First-principles data

brannerite-type ZnV2O6, -2.4% biaxial strain in the (001) plane / DFT-r2SCAN / cell length a: 9.034 angstrom / lattice parameter b: 3.413 angstrom / c-axis lattice parameter: 6.770 angstrom / mass per unit volume: 4.458 g/cm^3 / average nearest-neighbor distance: 1.739 angstrom / shortest Zn nearest-neighbour distance: 1.976 angstrom [experiment: ZnV2O6 (monoclinic ambient phase, C2/m): a = 9.265, b = 3.524, c = 6.589 Å (300 K, powder XRD, on the paper's own axes); unstrained ZnV2O6 (C2): density = 4.38 g/cm³ (single crystal, X-ray density)]
Ni2OSe (R-3m) / DFT-PBEsol / mean atomic volume: 11.4 Å³ per atom
MgZn7O8 (C2/m), +1% biaxial strain in the (001) plane / DFT-PBEsol / mean atomic volume: 9.8 Å³ per atom
Ta2NbRu3 (P4/mmm) / MACE-MPA-0 (machine-learned potential) (remark: without LO-TO splitting) / ω_max(Γ): 161 1/cm
CoAg2Al (P3m1), +1.5% uniaxial strain along [11-20], other dimensions held / DFT-PBEsol / average nearest-neighbor distance: 2.570 angstrom / shortest Al nearest-neighbour distance: 2.410 angstrom / maximum first-shell bond length around aluminum: 2.412 angstrom
NiZnGa2 (P-3m1), at 2 GPa / AM05 / mean atomic volume: 15.1 Å³ per atom
SnZnSSe, sheet, +1% uniaxial strain in its plane, at right angles to a shortest lattice vector / DFT-PBEsol (remark: doubtful) / ionization energy: 4.94 eV
vacancy-ordered double perovskite Cs2PtCl6 (Fm-3m), +0.75% biaxial strain in the (001) plane / GLLB-SC (remark: doubtful) / reciprocal of the direction-averaged inverse hole effective mass: 4.327 m_0
α-PbF2 (Pnma), +3.6% biaxial strain in the (001) plane / DFT-PBEsol / reciprocal of the direction-averaged inverse hole effective mass: 1.957 m_0 / strain energy: 8.621 meV atom⁻¹ / mean in-plane stress σ∥ (positive = tensile): 2.647 GPa
Ruddlesden-Popper Sr2HfO4 (I4/mmm), +1% uniaxial strain along [100] / DFT-PBE / strain energy: 1.001 meV atom⁻¹ / tension-positive uniaxial stress: 2.214 GPa
MoSnS3Se (Pm) / r2SCAN+rVV10 / ΔEf: -0.44 eV per atom
Pb3Zn2SeTe4 (C2/m), +0.8% uniaxial strain along [100] / DFT-PBEsol / computed band gap: 0.00 eV
TiBiO3 (R-3) / PBE+D3(BJ) / second-order elastic constant C33: 59.31 GPa / second-order elastic constant C44: 24.31 GPa / isotropic Poisson ratio (VRH): 0.181
PtNiGeSi (Pmc21) / DFT-PBEsol / N(E) within ~0.2 eV of EF: 0.277 states/eV per atom
willemite-II Si3N4, +2.4% uniaxial strain along [111] / MACE-MPA-0 (machine-learned potential) / strain energy: 8.438 meV atom⁻¹ / tension-positive uniaxial stress: 11.39 GPa
Pb2SnTiO6 (R3m), -0.8% uniaxial strain along [0001] / PET-OMat-S (machine-learned potential) / mean atomic volume: 13.5 Å³ per atom
Ti2HF (P-4m2) / DFT-r2SCAN / N(E) within ~0.2 eV of EF: 0.477 states/eV per atom / mean Fermi velocity ⟨vF⟩: 2.211 10⁵ m/s
Pb5SeTe4 (R-3m) / MACE-MPA-0 (machine-learned potential) / mean atomic volume: 34.3 Å³ per atom
rock-salt InN, -0.75% uniaxial strain along [001] / DFT-PBEsol / mean atomic volume: 12.5 Å³ per atom [experiment: unstrained InN (P63mc): volume = 15.39 Å³/atom (diffraction)]
B1 PbS / DFT (LDA) / bulk modulus K: 65 GPa [experiment: bulk modulus = 52.8 GPa]
Ti3W2VN6 (Amm2) / PET-OMat-S (machine-learned potential) / min. optical phonon freq. at Γ (imag. as negative): 136.0 1/cm
TlFeO3 (R-3c) / DFT-PBE / mean atomic volume: 11.4 Å³ per atom [experiment: TlFeO3 (Pnma): volume = 11.28 Å³/atom (diffraction)]
NiTi (P21/m), -4.5% biaxial strain in the (010) plane / MEAM (force field) (remark: doubtful: it relaxed to a cell whose proportions differ from the given one's by over 8%) / strain energy: 29.75 meV atom⁻¹ / mean in-plane stress σ∥ (positive = tensile): -8.093 GPa
CoBi2VO6 (C2/c) / PBE+U / ΔEf: -1.82 eV per atom
rock-salt VN (Fm-3m) / DFT (LDA) / second-order elastic constant C44: 133.2 GPa / isotropic Poisson ratio (VRH): 0.286 / isotropic aggregate VP: 9.690 km/s / transverse acoustic velocity vT in polycrystalline form: 5.304 km/s / ΘD (elastic): 868.1 K [experiment: Debye temperature = 420 K (B1, calorimetric, computed per mole of metal atoms, not per mole of all atoms, low-temperature specific heat); VN (Fm-3m): Poisson's ratio = 0.256 (film, VRH average of measured elastic constants); VN (cubic, Fm-3m): C44 = 138 GPa (epitaxial single-crystal film on MgO(001), 1.2 um thick, SAW velocity directional variation)]
TiSiC2 (P-4m2) / MACE-MPA-0 (machine-learned potential) / bulk modulus K: 159 GPa
MnFeSSe, 2D sheet / WC (remark: doubtful) / WF: 4.49 eV
CdZn3STe3 (Pmm2) / Stillinger-Weber (force field) / bulk modulus K: 66 GPa
ZrTiSiGe (Pm), at 6 GPa / DFT-PBE / N(E) within ~0.2 eV of EF: 0.257 states/eV per atom
In2GaAlO6 (P-6m2) / MACE-MPA-0+D3(BJ) (machine-learned potential) / bulk modulus K: 176 GPa
Ti4S2Se3Te3 (P3m1) / DFT (LDA) / computed band gap: 0.00 eV
YSc4InN6 (Cm), +2% biaxial strain in the (100) plane, other dimensions held / DFT-HSE06 / computed band gap: 1.53 eV